GW (G0W0@HSE06) predicts that C2H4N4 (space group P2_1/c) (at 0.5 GPa) has a calculated band gap of 7.89 eV.
HSE06 predicts that YAgO3 (space group R-3c) (on the lattice of YCuO3) has a calculated band gap of 0.00 eV.
r2SCAN+SOC predicts that TiNb3Ga4 (space group Pmm2) (+3% biaxial strain in the (001) plane) has a calculated band gap of 0.00 eV.
HISS predicts that Mn3FePt4 (space group P4/mmm) (remark: not the ground state) has a calculated band gap of 0.00 eV.
GW (G0W0@r2SCAN) gives Mg2Hg2Zn3S7 (space group Cm) a calculated band gap of 2.58 eV.
rev-vdW-DF2 gives La2Bi2O4I3Br (space group I4mm) a calculated band gap of 1.71 eV.
r²SCAN predicts that TiNbSn2As2 (space group P4mm) (+4.5% biaxial strain in the (001) plane, other dimensions held) has a calculated band gap of 0.00 eV.
BLYP predicts that CoPd5 (space group P-62m) (spins parallel) has a calculated band gap of 0.00 eV.
DD-r2SCANH predicts that Mg8Si3GeO16 (space group Pm) has a calculated band gap of 8.30 eV.
WC predicts that ordered CoRuGe0.5Si0.5 (space group P4mm) (on the lattice of Co2Ni2GeSi) has a calculated band gap of 0.00 eV.
r²SCAN predicts that W5Mo4 (space group I4/mmm) (+4.5% uniaxial strain along [110]) has a calculated band gap of 0.00 eV.
HSE06 predicts that LaCuF4 (space group P4/mmm) has a calculated band gap of 3.16 eV.
Experiment gives Cd0.5Zn0.5S0.5Se0.5 (wurtzite, P63mc) a band gap of 2.45 eV (film, 300 K, optical transmission). r2SCAN0 gives ordered Cd0.5Zn0.5S0.5Se0.5 (space group P6_3mc) a calculated band gap of 3.16 eV.
HSE06 predicts that PtTi4Al5 (space group P4/m) (+1.2% uniaxial strain along [001]) has a calculated band gap of 0.00 eV.
DSH gives LiCu2InTiSe4 (space group P-42m) a calculated band gap of 2.44 eV.
In experiments on HgO (Pnma), the band gap is 2.2 eV (at an unstated temperature). HSE06+D3(BJ) predicts that rock-salt HgO (space group Fm-3m) has a calculated band gap of 0.00 eV.
HSE06 gives Sr4MgZnSb4 (space group Cm) (-1.5% biaxial strain in the (001) plane) a calculated band gap of 1.23 eV.
HSE06+D3(BJ) predicts that LiC2N3 (space group Cmcm) has a calculated band gap of 5.32 eV.
MS-PBEl predicts that TiNiCu (space group Cmcm) has a calculated band gap of 0.00 eV.
B3PW91 gives Cu2BiSbS2Cl4 (space group Amm2) a calculated band gap of 1.70 eV.
As measured, ZrSe3 (P21/m) has an optical gap of 1.1 eV (for indirect transitions, at room temperature, from a Tauc plot of absorption, on a single crystal). HSE06+D3 gives ZrSe3 (space group P2_1/m) (-0.8% uniaxial strain along [001]) a calculated band gap of 1.10 eV.
r²SCAN gives AuGa3As2Se2 (space group P-4m2) a calculated band gap of 0.00 eV.
r²SCAN predicts that Y2Zr2O7 (space group Fd-3m) (+3.6% uniaxial strain along [001], other dimensions held) has a calculated band gap of 3.38 eV.
HISS predicts that Ag7Cu (space group C2/m) has a calculated band gap of 0.00 eV.
As measured, unstrained WO3 (γ, monoclinic I) has a band gap of 2.6 eV (298 K). HSE06 gives WO3 (space group P-421m) (+1.5% biaxial strain in the (110) plane) a calculated band gap of 2.38 eV.
r²SCAN gives Ca3Sb2P (space group P-62m) a calculated band gap of 0.00 eV.
LDA predicts that Ga2Al2PSb3 (space group C2) has a calculated band gap of 0.70 eV.
r2SCAN+D3(BJ) gives C2H7N3O2 (space group P-1) (at 4 GPa) a calculated band gap of 3.80 eV.
GFN1-xTB (tight binding) gives WTiS4 (space group Cm) (remark: doubtful: it relaxed to a cell whose proportions differ from the given one's by over 8%) a calculated band gap of 0.00 eV.
r²SCAN predicts that Hg3Zn3Se4Te2 (space group P3m1) has a calculated band gap of 0.00 eV.
LDA predicts that C6H5ClN2 (space group P-1) has a calculated band gap of 2.20 eV.
HSE06 gives Y2GaAl4Si (space group Amm2) (-1.5% biaxial strain in the (001) plane) a calculated band gap of 0.00 eV.